Simulation summary

[DFT (r2SCAN)] V7Fe14Ga3Ge4 in Immm: ΔH_f = -0.16 eV per atom
[DFT (r2SCAN)] NiCuAl₂ in P4/mmm: magnetic moment = 0.00 μ_B/atom
[hybrid DFT (HSE06)] Ba₂YInSe₅ in Cmc2₁: calculated smallest direct gap = 2.04 eV; vs measured: band gap 2.31 eV (powder, diffuse reflectance)
[DFT (r2SCAN)] KSrYF₆ in P-6: calculated band gap = 8.12 eV
[DFT (r2SCAN)] BaCu in P6/mmm: ΔH_f = -0.02 eV per atom
[DFT (r2SCAN)] Pd₅Ga₃ in Pbam: calculated band gap = 0.00 eV
[DFT (PBE)] ThGa in I41/amd: average volume per atom = 25.8 Å3/atom; vs measured: ThGa (Pnma): volume 25.58 Å³/atom (diffraction)
[r2SCAN+rVV10] Y₂GeBr₂ in R-3m: magnetic moment = 0.00 μ_B/atom